DFT results

With PBE, we obtain for NaBiF2Br2 [No. 99] an a-axis length of 4.102 Å, a c-axis length of 7.198 Å, a ρ of 5.892 g/cm^3 and a mean nearest-neighbour distance of 2.671 Å.

Calculations on Nb2O5 [Pbam] with LDA (remark: doubtful: it includes the strain energy of another functional's geometry) yield an energy per atom referenced to the Cmmm structure of 80.47 meV per atom.

Calculations on Al2NP [No. 187] with MACE-MPA-0+D3(BJ) (machine-learned potential) yield a ΔH_f of -0.1 eV per atom.

Calculations on BaSrRu2O6 [No. 38] (+3% uniaxial deformation along [100], cell otherwise fixed) with PBE yield a mean nearest-neighbour distance of 2.158 Å, a minimum first-shell distance around Sr of 2.591 Å and a largest Sr–ligand distance in the first coordination shell of 2.683 Å.

Calculations on Al2PAs [No. 156] ((0001) biaxial strain, ε = +2%) with r2SCAN yield a cell volume per atom of 22 A^3/atom.

Calculations on h-boron nitride [No. 194] ((0001) biaxial strain, ε = -1%) with HSE06@PBE yield a theoretical direct band gap of 4.926 eV. Experimentally, BN (hexagonal (h-BN), P63/mmc) has a smallest direct gap of 6.45 eV (film, doped, 300 K, photocurrent excitation spectroscopy).

With PBE0@PBE, we obtain for PbMgS2 [R3m] (at 3 GPa) a theoretical direct band gap of 2.981 eV.

With PBE, we obtain for TaNbC2 [No. 174] (under an applied pressure of 5 GPa) a density of states within about 0.4 eV of the Fermi energy of 0.528 states/eV per atom.

Calculations on Li6CaCl8 [No. 225] with LDA yield a lowest Γ-point phonon frequency excluding acoustic modes (imaginary reported as negative) of 102.0 cm⁻¹.

Calculations on WMoSe2Te2 [No. 11] with PBE+D3(BJ) yield a theoretical energy band gap of 0.0 eV.

With PET-OMAD-S (machine-learned potential), we obtain for Sn3GePb3 [No. 8] a cell volume per atom of 36 A^3/atom.

Calculations on TiNbN2 [No. 10] with r2SCAN yield a density of states within about 0.4 eV of the Fermi energy of 0.421 states/eV per atom.

Calculations on indium monoiodide (InI) [No. 194] with PBE0 yield a theoretical direct band gap of 3.383 eV.

With SevenNet-0 (machine-learned potential), we obtain for In3GaAs4 [No. 215] a VRH shear modulus G of 20.08 GPa, a modulus of elasticity (Hill average) of 52.55 GPa, a C11 of 67.31 GPa, a C12 of 34.99 GPa, a C44 of 23.21 GPa and a Poisson's ratio from the Hill-averaged bulk and shear moduli of 0.309.

Calculations on Ca2HfSnO6 [C2/m] with r2SCAN yield a cell volume per atom of 13 A^3/atom.

With r2SCAN, we obtain for RhCu [No. 187] (remark: doubtful: it includes the strain energy of another functional's geometry) an energy per atom referenced to the Pmma structure of -8.24 meV per atom.